Al$_{3}$In$_{2}$BN$_{6}$ (P1)
functional: revPBE+D3(BJ)
remark: doubtful: it includes the strain energy of another functional's geometry
alloy formation enthalpy from the Cm parent compounds AlInN$_{2}$ and AlBN$_{2}$: 33.83 meV per atom

(10-11)-oriented W$_{6}$Cr$_{7}$ surface (R-3m), film thickness 12.4 Å
functional: DFT (PBE)
remark: doubtful
workfunction: 4.40 eV

gallium(II) sulfide, neutral gallium vacancy in a sheet, 36-site supercell
functional: DFT-LDA
remark: doubtful
workfunction: 6.36 eV

rhombohedral bismuth triiodide, nanosheet, thickness 1 layer
functional: PBE+D3(BJ)
cleaving energy: 0.21 J/m²

GaAl$_{5}$Sb$_{6}$ (Cm), neutral antimony vacancy (site 6 of 6), 36-atom simulation cell, with respect to the elemental phases
functional: r2SCAN meta-GGA
remark: doubtful: it includes the strain energy of another functional's geometry
defect formation energy: 3.74 eV

brookite titanium dioxide (Pbca)
functional: DFT (PBEsol)
enthalpy of formation: -3.10 eV atom⁻¹
measured: formation enthalpy = -941.8 kJ/mol (brookite, 298 K)

A15 V$_{3}$Co
functional: DFT (PBEsol)
a: 4.603 Å
measured: a = 4.675 Å (cubic)

(10-10)-oriented Pt$_{2}$Al$_{3}$ surface (P-3m1), film thickness 10.9 Å
functional: DFT (PBEsol)
specific surface energy: 2.14 J/m²

TiBiScRuO$_{6}$ (R3)
functional: SevenNet-l3i5 (machine-learned potential)
incompressibility: 142 GPa

(11-20)-oriented NiCu surface (P-6m2), film thickness 4.9 Å
functional: PET-OMat-S (machine-learned potential)
specific surface energy: 2.11 J/m²

NbWSi4 (C2/m), (100) surface, 4.0 Å film
functional: DFT (PBEsol)
specific surface energy: 2.37 J/m²

BN (P-6m2), sheet, 4 layers
functional: DFT (PBEsol)
remark: doubtful
conduction band minimum below the vacuum level: 1.71 eV
measured: BN (cubic, F-43m): electron affinity = -0.3 eV

CaAlAs (P3m1)
functional: PET-MAD-S 1.6 (machine-learned potential)
remark: without LO-TO splitting
highest phonon wavenumber at q = 0 (without LO–TO splitting): 303 1/cm

orthorhombic GeS (Pnma), sheet, 2 layers
functional: HSE06@PBE
ionization energy: 5.31 eV
measured: GeS (orthorhombic layered, Pnma): ionisation energy = 5.74 eV (XPS)

(11-20)-oriented FePdSi$_{4}$ surface (R-3m), film thickness 7.5 Å
functional: SevenNet-l3i5 (machine-learned potential)
specific surface energy: 1.38 J/m²

VSnS$_{4}$ (P2/m), nanosheet, N = 2 layers
functional: DFT-LDA
net magnetization: 0.09 Bohr magnetons per atom

(001)-oriented Mg$_{4}$ZnO$_{5}$ surface (Immm), film thickness 7.5 Å
functional: RPBE
computed band-gap energy: 1.69 eV

HfPdAl (F-43m)
functional: SCAN
remark: doubtful
DOS near E$_{F}$ (about ±0.4 eV): 1.118 states/eV per atom

(010)-oriented M'-type yttrium tantalate surface, film thickness 16.6 Å
functional: r2SCAN+D3(BJ)
specific surface energy: 1.02 J/m²

WMoTe$_{4}$ (Cm)
functional: BLYP
directionally averaged hole effective mass (harmonic mean): 1.442 m0

CaPbF$_{4}$ (P2$_{1}$/m), substitutional oxygen impurity at the fluorine site (site 1 of 4), doped with 12.5% oxygen
functional: DFT (PBE)
net μ$_{spin}$ per cell: 0.987 μ_B
largest atomic spin magnetic moment: 0.458 μ_B

(001)-oriented europium telluride surface (Fm-3m), film thickness 15.9 Å
functional: revPBE
remark: doubtful: it includes the strain energy of another functional's geometry
specific surface energy: 0.15 J/m²

Ga2Al3P2As3 (Cm), (010) surface, 4.0 Å film
functional: DFT-LDA
conduction band minimum below the vacuum level: 3.79 eV

(110)-oriented B11 ZrAg surface, film thickness 9.7 Å
functional: DFT (PBEsol)
workfunction: 4.21 eV